Computed values

Compound	Symmetry	System	Method	Remark	Result	lab value
ditantalum pentoxide (Ta2O5)	Cmmm, no. 65	(0 1 0)-oriented surface, 13.0 Å film	HSE06@PBE	-	electron affinity χ 4.0 eV	Ta2O5 (phase not stated): electron affinity 3.3 eV
Sb6SSe4Te4	-	substitutional Si on the Sb site (site 3 of 4) in a sheet, 5.56% Si	HSE06	doubtful	calculated largest gap near EF 0.336 eV; calculated HOMO-LUMO energy gap ΔEHL 0.336 eV	-
Si5C	P3m1, no. 156	substitutional N on the C site, 1 in 4	PBE	-	lattice parameter c 8.900 angstrom; doped-site bond distance d_avg, averaged over the 4 nearest neighbours 2.176 angstrom; ΔV_atom/V_atom 1.958 %	-
Fe4Co intermetallic	I4/mmm, no. 139	(0 0 1)-oriented surface, 14.3 Å film	PBE	-	surface formation energy 2.6 J m⁻²	-
Zr3TiN2	Amm2	(010) surface, 7.7 Å film	MACE-MPA-0 (machine-learned potential)	-	surface formation energy 2.0 J m⁻²	-
InBi	-	(100) film, about 7 Å thick, with P for the outermost Bi	PBE	-	mean NN distance 2.710 angstrom; distance between the outermost atomic planes 4.545 angstrom; substituent–host NN distance in the slab 2.635 angstrom	-
Ge3SiO8	Cmmm, no. 65	neutral O self-interstitial, 24-atom cell, from the pure elements	PBE	-	defect formation energy 3.8 eV	-
cadmium tin telluride (CdSnTe3)	R3m, no. 160	(11-20)-oriented surface, 8.9 Å film	r²SCAN	-	electron affinity χ 4.0 eV	-
rutile molybdenum(IV) oxide	P42/mnm, no. 136	-	PBEsol	-	mean density of states in a window of roughly ±0.2 eV centred on EF 0.524 states/eV per atom; spin polarisation near the Fermi level 32.26 %; largest local spin magnetic moment μ_spin 1.029 Bohr magnetons	-
calcium subnitride (Ca2N)	R-3m, no. 166	(11-20)-oriented surface, 8.9 Å film	r2SCAN+rVV10	-	WF 2.4 eV	Ca2N (R-3m): work function 3.5 eV (photoemission)
scandium indium nitride (ScInN2)	I41/amd, no. 141	-	LDA	-	CBM effective mass 0.22 m0	-
CaSr3 intermetallic	Pm-3m, no. 221	-	PBEsol	doubtful: it includes the strain energy of another functional's geometry	ΔHf 0.0 eV atom⁻¹	-